Simulation summary

Task: estimate the PBEsol+DMFT result for VSe<sub>4</sub> (P4/mcc, #124) (fixed NbSe<sub>4</sub> cell).
Answer: largest long-lived d-shell local moment in the paramagnetic state 0.458 μ_B, max. d-shell μ<sub>inst</sub> 1.887 μ_B and quasiparticle mass enhancement 1.455

In experiments on Ta2Se (P4/nmm), the volume is 18.67 Å³/atom (diffraction).
Q: What does SCAN+rVV10 give for Ta<sub>2</sub>Se (P4/nmm, #129)?
A: The V/N is 19 Å3/atom.